Calculated properties

Calculations on Na2HCl in R-3m (-0.8% biaxial strain in the (0001) plane) with DFT-PBEsol yield a unit cell dimension a of 3.692 Å, a cell parameter along the c axis of 18.39 Å, a density of 1.892 g/cm3, a mean nearest-neighbour distance of 2.577 Å, a minimum first-shell distance around H of 2.526 Å and a first-shell H bond distance (max.) of 2.526 Å.
With DFT-PBE, we obtain for O8 Ti3 V1 in P-4m2, tetragonal (+1.6% strain applied along the [001] axis) a highest spin magnetic moment among all atomic sites of 0.968 μB, a ΔE vs. the undeformed cell of 0.852 meV/atom and a uniaxial tensile stress (negative in compression) of 1.559 GPa.
With DFT-PBE, we obtain for Bi1 La2 O6 Ti1 in R3, rhombohedral (remark: doubtful) an average electron effective mass of 6.26 m₀.
Calculations on ordered Si0.5Ge0.5 in Cm, monoclinic ((010) in-plane biaxial strain of +1.6%) with DFT-PBE yield a frequency of the lowest Γ-point optical mode (negative values denote imaginary frequencies) of 90.02 cm-1.
Calculations on Ca1 O6 Sr1 Ti2 in P4mm, tetragonal with DFT-PBEsol (remark: without LO-TO splitting) yield a maximum zone-center phonon frequency (no LO-TO splitting) of 810 cm-1.
Calculations on Cd1 Co3 O4 in Pm, monoclinic with DFT-PBE (remark: not the ground state) yield a net magnetic moment μ of 1.13 Bohr magnetons per atom.
With WC, we obtain for Si1 Ti1 in I-4m2, tetragonal a near-Fermi-level density of states (DOS, window half-width ≈ 0.2 eV) of 0.400 states/eV per atom and a mean Fermi velocity ⟨vF⟩ of 3.930 10⁵ m/s.
Calculations on scotlandite (PbSO3) with HSE06@PBE yield a calculated band-gap energy of 4.42 eV.
With PW91, we obtain for Bi1 Cl12 Cs4 Ta1 in R-3m, rhombohedral (+1% (0001) biaxial strain, out-of-plane dimension fixed) a hole effective mass (harmonic mean over directions) of 3.570 m₀.
Calculations on Ga1 O6 Sr2 V1 in Fm-3m, cubic with WC (remark: doubtful) yield a hole effective mass (harmonic mean over directions) of 1.171 m₀.
With RPBE, we obtain for Al3 As1 P1 Sb1 in P3m1, trigonal an average electron effective mass of 0.16 m₀.
With MACE-MPA-0 (machine-learned potential), we obtain for Au1 In1 Ni2 Sb1 in P3m1, trigonal a ΔHf of -0.17 eV atom⁻¹.
With r2SCAN+D3(BJ), we obtain for ordered SnSe1.25S0.75 in Cm, monoclinic (+4.5% strain applied along the [001] axis) a calculated Eg^dir of 1.116 eV.
Calculations on Sr2ZrNbO6 in P4/mmm (started as P4mm) with DFT-PBEsol yield a near-Fermi-level density of states (DOS, window half-width ≈ 0.2 eV) of 0.212 states/eV per atom and a total-energy difference E − E_P4/mmm of 0.00 meV/atom.
With TPSS, we obtain for Hf3 O6 Sr1 in R32, rhombohedral a volume of 13.0 Å^3/atom.
With PET-MAD-S 1.6+D3(BJ) (machine-learned potential), we obtain for LiNbO3-type LiTaO3 a frequency of the lowest Γ-point optical mode (negative values denote imaginary frequencies) of 145.6 cm-1.
With PET-OMAD-S (machine-learned potential), we obtain for zinc-blende GaSb in F-43m (remark: without LO-TO splitting) a maximum zone-center phonon frequency (no LO-TO splitting) of 215 cm-1. As measured, it has a highest zone-centre phonon of 225.6 cm⁻¹ (zinc blende, Raman scattering).
Calculations on rhombohedral CsGeBr3 in R3m (+0.75% shear strain between [0001] and [11-20]) with r2SCAN+D3(BJ) yield a hole effective mass (harmonic mean over directions) of 0.066 m₀.
With DFT-PBEsol, we obtain for a two-dimensional (2D) nanosheet of Fe1 P1 Te3 (uniaxial ΔL/L0 = +1% along the in-plane direction orthogonal to a shortest lattice vector) an EA of 4.69 eV.
Calculations on ordered Si1.5Ge1.5N4 in Pm, monoclinic (+4.5% shear deformation between [100] and [010]) with MACE-MPA-0+D3(BJ) (machine-learned potential) yield a ΔE vs. the undeformed cell of 5.303 meV/atom and a τ of 3.316 GPa.
Calculations on fcc Ir in Fm-3m (+1.5% biaxial strain in the (111) plane) with SevenNet-0 (machine-learned potential) yield a volume of 14.7 Å^3/atom. In the lab, unstrained Ir (Fm-3m) shows a volume of 14.15 Å³/atom (diffraction).
Calculations on CuAu-ordered GaInSb2 in P-4m2 with DFT-PBE yield a calculated band-gap energy of 0.00 eV. Experiment gives Ga0.5In0.5Sb (alloy, F-43m) a band gap of 0.43 eV.
Calculations on La1 Na1 O6 Zr2 in Imm2, orthorhombic with WC (remark: doubtful: it includes the strain energy of another functional's geometry) yield a ΔHf of -3.26 eV atom⁻¹.
Calculations on Ge1 Pb3 Sn1 in Cm, monoclinic with r2SCAN+SOC yield a near-Fermi-level density of states (DOS, window half-width ≈ 0.2 eV) of 0.170 states/eV per atom.
With WC, we obtain for Cd3 S2 Se1 in P-3m1, trigonal (remark: doubtful) a near-Fermi-level density of states (DOS, window half-width ≈ 0.2 eV) of 0.115 states/eV per atom.
Calculations on Cu3 Mg2 O5 in Imm2, orthorhombic with MACE-MPA-0 (machine-learned potential) yield a VRH shear modulus G of 22.57 GPa, an aggregate Young's modulus Y (VRH) of 63.61 GPa, a Voigt-Reuss-Hill Poisson ratio ν_VRH of 0.409, a polycrystalline longitudinal elastic wave velocity vl of 5.756 km s⁻¹, a transverse wave speed cT in a polycrystalline solid of 2.257 km s⁻¹ and a Debye temperature from elastic constants of 333.0 K.
With r2SCAN+D3(BJ), we obtain for Hf1 S6 Zr2 in P-3m1, trigonal (+2.25% shear deformation between [1-100] and [11-20]) a mean nearest-neighbour distance of 2.543 Å, a minimum first-shell distance around S of 2.531 Å and a first-shell S bond distance (max.) of 2.569 Å.
With SevenNet-l3i5 (machine-learned potential), we obtain for N6 Nb1 Ta3 Ti2 in P-6m2, hexagonal a K0 of 285 GPa.
Calculations on hexagonal BN (-2% strain applied along the [11-20] axis) with DFT (LDA) yield a calculated band-gap energy of 3.42 eV. When unstrained BN (h-BN, P63/mmc) is measured, the band gap is 5.9 eV (approximate).
With MACE-MPA-0 (machine-learned potential), we obtain for Ni4 Pb1 Si3 V4 in P-43m, cubic a VRH shear modulus G of 54.46 GPa, an aggregate Young's modulus Y (VRH) of 144.4 GPa, an elastic tensor component C11 of 204.6 GPa, an elastic tensor component C12 of 104.3 GPa, an elastic tensor component C44 of 57.56 GPa and a Voigt-Reuss-Hill Poisson ratio ν_VRH of 0.325.
Calculations on rock-salt SrTe in Fm-3m (+2.4% uniaxial strain along [001], other dimensions held) with DFT (LDA) yield a ΔE vs. the undeformed cell of 5.319 meV/atom and a uniaxial tensile stress (negative in compression) of 2.001 GPa.
With DFT-PBE, we obtain for Ga2 Pt3 Zn3 in Pmm2, orthorhombic (remark: doubtful: it includes the strain energy of another functional's geometry) a ΔHf of -0.34 eV atom⁻¹.